Simulation summary

## LiCa₃Mg₅P₅S [P3m1], gap: G0W0, wavelength: 589, thickness: 500
G0W0@r²SCAN results
calculated G0W0 band gap used for the scissor correction of the spectrum: 1.62 eV
calculated Eg (G0W0): 1.62 eV

## (015)-oriented TiTaB₂ surface [Amm2]
DFT-r2SCAN results
γ_surf: 3.43 J m⁻²

## Sr₃CuO₄F [P4/mbm]
r²SCAN+U results
shear modulus: 48 GPa
tensile modulus: 123 GPa

## Bi₃TiO₇ [C222₁]
r²SCAN, with independent particles results
365 nm k value of the film: 0.57
n (film, λ = 365 nm): 2.85

## Cs2PbMgTe4 [Fddd], (013) surface
r²SCAN+rVV10 results
γ_surf: 0.18 J m⁻²

## K3WN3 [C2/m]
DFT-r2SCAN results
average volume per atom: 20.3 Å³ per atom

## Li₂Zr₃N₄ [R3̄m]
r²SCAN, harmonic results
lowest zone-centre optical mode frequency calculated with r2SCAN (negative if imaginary): 104 1/cm
highest optical phonon frequency at the Gamma point calculated with r2SCAN without LO/TO splitting: 637 1/cm
lowest cell-doubling phonon frequency (r2SCAN, negative if imaginary): 59 1/cm
softest unstable phonon frequency calculated with the r2SCAN functional (negative, or 0 if there is none): 0 1/cm
phonon cutoff frequency from r2SCAN: 637 1/cm
average phonon frequency (r2SCAN): 373 1/cm

## Ta4SiAs3 [Pmm2]
r²SCAN, with independent particles results
193 nm k value of the film: 2.59
n (film, λ = 193 nm): 2.43
layer thickness d (OD = 3, λ = 193 nm): 40 nm

## La₅Ge₃N [P6₃/mcm]
DFT-r2SCAN results
average volume per atom: 26.6 Å³ per atom

## NiP [P6₃/mmc]
DFT-r2SCAN results
average volume per atom: 12.3 Å³ per atom
experiment: NiP (Pbca): volume 12.72 Å³/atom (diffraction)

## LiCaMgAlS4 [Pc], (010) surface
DFT-r2SCAN results
γ_surf: 0.46 J m⁻²

## HfTe [P-3m1]
r²SCAN+D4 results
bulk modulus B0: 105 GPa